DFT results

At the DFT-PBE level, Ba$_2$ZrVS$_6$ (P-3m1, No. 164) ((11-20)-plane biaxial strain: -0.75%) shows a lattice parameter a of 6.835 Å, a c-axis length of 5.868 Å, a mass per unit volume of 4.235 g/cm^3, an average nearest-neighbor distance ⟨d$_{NN}$⟩ of 2.606 Å, a min. S–1NN distance of 2.401 Å and a longest S–X distance (X = first-shell neighbor) of 2.539 Å. According to DFT-PBEsol, ordered Hf$_{0.2}$Zr$_{0.8}$O$_2$ (I4/mmm, No. 139) ((001)-plane biaxial strain: -1.5%) has a lattice parameter a of 3.523 Å, a c-axis length of 25.45 Å, a mass per unit volume of 7.399 g/cm^3, an average nearest-neighbor distance ⟨d$_{NN}$⟩ of 2.171 Å, a min. O–1NN distance of 2.163 Å and a longest O–X distance (X = first-shell neighbor) of 2.176 Å. According to DFT-PBEsol, Ca$_2$TiPtO$_6$ (C2/m, No. 12) ((010)-plane biaxial strain: +1%) has a lattice parameter a of 9.985 Å, a b of 3.043 Å, a c-axis length of 7.422 Å, a mass per unit volume of 6.174 g/cm^3, an average nearest-neighbor distance ⟨d$_{NN}$⟩ of 2.056 Å and a min. Ti–1NN distance of 1.943 Å. According to rev-vdW-DF2, GeBi$_2$Sb$_2$Te$_7$ (P-3m1, No. 164) has a lattice parameter a of 4.346 Å, a c-axis length of 23.82 Å, a mass per unit volume of 6.935 g/cm^3, an average nearest-neighbor distance ⟨d$_{NN}$⟩ of 3.060 Å, a min. Sb–1NN distance of 3.031 Å and a longest Sb–X distance (X = first-shell neighbor) of 3.199 Å. At the DFT-PBE level, HfZr2Ti2N5 (C2/m) (+1% biaxial strain in the (001) plane) shows a lattice parameter a of 10.06 Å, a b of 4.519 Å, a c-axis length of 7.053 Å, a mass per unit volume of 7.752 g/cm^3, an average nearest-neighbor distance ⟨d$_{NN}$⟩ of 2.193 Å and a min. N–1NN distance of 2.161 Å. According to DFT-PBE, Li6O2ClBr (P4/mmm) (+3.6% uniaxial strain along [001]) has a lattice parameter a of 3.900 Å, a c-axis length of 8.159 Å, a mass per unit volume of 2.529 g/cm^3, an average nearest-neighbor distance ⟨d$_{NN}$⟩ of 2.129 Å, a min. Li–1NN distance of 1.950 Å and a longest Li–X distance (X = first-shell neighbor) of 2.090 Å. At the DFT-PBEsol level, GaAlO$_3$ (R32, No. 155) (ordered, space group R32, 75% unlike pairs) shows a lattice parameter a of 4.894 Å, a c-axis length of 13.23 Å, a mass per unit volume of 5.254 g/cm^3 and an average nearest-neighbor distance ⟨d$_{NN}$⟩ of 1.897 Å. At the PBE+D3(BJ) level, ScSbSe$_2$Te (R3m, No. 160) ((0001)-plane biaxial strain: +0.8%) shows a lattice parameter a of 4.010 Å, a c-axis length of 57.36 Å, a mass per unit volume of 5.642 g/cm^3, an average nearest-neighbor distance ⟨d$_{NN}$⟩ of 2.823 Å, a min. Se–1NN distance of 2.646 Å and a longest Se–X distance (X = first-shell neighbor) of 2.976 Å. At the DFT-PBE level, FeAu7 (Im-3m) shows a lattice parameter a of 6.535 Å, a mass per unit volume of 17.07 g/cm^3 and an average nearest-neighbor distance ⟨d$_{NN}$⟩ of 2.830 Å. According to DFT-PBEsol, a sheet of NbSnS4 has a lattice parameter a of 3.490 Å, a b of 6.416 Å, an average nearest-neighbor distance ⟨d$_{NN}$⟩ of 2.485 Å and a z$_{max}$ − z$_{min}$ of the atomic positions of 2.892 Å. At the DFT-PBE level, PdNi3Ge2Si2 (Pm) (-2% biaxial strain in the (001) plane) shows a lattice parameter a of 5.286 Å, a b of 3.376 Å, a c-axis length of 6.060 Å, a mass per unit volume of 7.429 g/cm^3, an average nearest-neighbor distance ⟨d$_{NN}$⟩ of 2.341 Å and a min. Ge–1NN distance of 2.315 Å. According to PBE+D3(BJ), ordered SnS$_{1.5}$Se$_{0.5}$ (Pmc2$_1$, No. 26) ([010] axis strained uniaxially by +2.4%) has a lattice parameter a of 3.692 Å, a b of 6.568 Å, a c-axis length of 11.72 Å, a mass per unit volume of 4.819 g/cm^3, an average nearest-neighbor distance ⟨d$_{NN}$⟩ of 2.609 Å and a min. S–1NN distance of 2.586 Å. At the DFT-PBEsol level, Ti$_5$Ge$_3$ (P6$_3$/mcm, No. 193) ([0001] axis strained uniaxially by -1.5%) shows a lattice parameter a of 7.512 Å, a c-axis length of 5.072 Å, a mass per unit volume of 6.127 g/cm^3, an average nearest-neighbor distance ⟨d$_{NN}$⟩ of 2.561 Å, a min. Ge–1NN distance of 2.570 Å and a longest Ge–X distance (X = first-shell neighbor) of 3.027 Å. Experimentally, unstrained Ti5Ge3 (P63/mcm) has a = 7.556, c = 5.223 Å (polycrystal, powder XRD). At the DFT-PBE level, TaW$_3$Si$_8$ (Pmmm, No. 47) ((001)-plane biaxial strain: +3%) shows a lattice parameter a of 3.337 Å, a b of 6.684 Å, a c-axis length of 7.871 Å, a mass per unit volume of 9.053 g/cm^3, an average nearest-neighbor distance ⟨d$_{NN}$⟩ of 2.611 Å and a min. W–1NN distance of 2.627 Å. At the DFT-PBEsol level, MgIr$_6$Ga$_6$ (P6/mmm, No. 191) shows a lattice parameter a of 5.399 Å, a c-axis length of 8.049 Å, a mass per unit volume of 13.04 g/cm^3, an average nearest-neighbor distance ⟨d$_{NN}$⟩ of 2.548 Å, a min. Ir–1NN distance of 2.528 Å and a longest Ir–X distance (X = first-shell neighbor) of 2.811 Å. At the PBE+U level, Hg$_2$Cr$_2$OF$_6$ (I4$_1$/amd, No. 141) shows a lattice parameter a of 7.779 Å and a c-axis length of 10.61 Å.